Computed values

[HSE06] MoPt2Cu [P4/mmm]: calculated energy band gap = 0.00 eV
[HSEsol] CrMnAl2(110) [P4mm], 6.1 Å thick layer: calculated energy band gap = 0.00 eV
[HSE06] MgY2Zn2Cd2 [C2/m]: calculated energy band gap = 0.00 eV
[GGA-PBEsol] triclinic CuWO4(110), 6.9 Å thick layer (remark: not the ground state): calculated energy band gap = 0.00 eV; vs experiment: bulk CuWO4 (triclinic, wolframite-related, P-1): band gap = 2.3 eV (300 K, optical absorption)